DFT results

Formula, System, Theory, Average volume per atom [Å³/atom], experiment
high quartz (silicon(IV) oxide), (10-10) in-plane biaxial strain of -3%, MACE-MPA-0 (machine-learned potential), 13.6, unstrained SiO2 (P6222): volume 13.23 Å³/atom (diffraction)